Computed values

AuIn$_2$ [Fm-3m, No. 225], biaxially strained by -0.5% in the (110) plane
functional: r2SCAN meta-GGA
mean atomic volume: 23.6 A^3/atom
measured: unstrained AuIn2 (Fm-3m): volume = 22.91 Å³/atom (diffraction)

MgGeN2 [P63/mmc]
functional: PET-OMat-S (machine-learned potential)
mean atomic volume: 14.2 A^3/atom

AlB2-type VB$_2$
functional: r2SCAN+rVV10
mean atomic volume: 7.8 A^3/atom
measured: volume = 7.82 Å³/atom (diffraction)

ScGaAlN3 [I4mm]
functional: r2SCAN meta-GGA
mean atomic volume: 9.8 A^3/atom

MnPtH6 [R-3]
functional: HSE06 hybrid DFT
mean atomic volume: 8.6 A^3/atom

CdZn$_2$Se$_3$ [Imm2, No. 44]
functional: r2SCAN meta-GGA
mean atomic volume: 24.6 A^3/atom

PtAuBi3 [P21/m]
functional: GAM
remark: doubtful: it relaxed to a cell whose proportions differ from the given one's by over 8%
mean atomic volume: 29.5 A^3/atom

Cd$_8$S$_6$SeTe [R3m, No. 160], uniaxial [0001] strain of +1%
functional: HSE06 hybrid DFT
mean atomic volume: 27.1 A^3/atom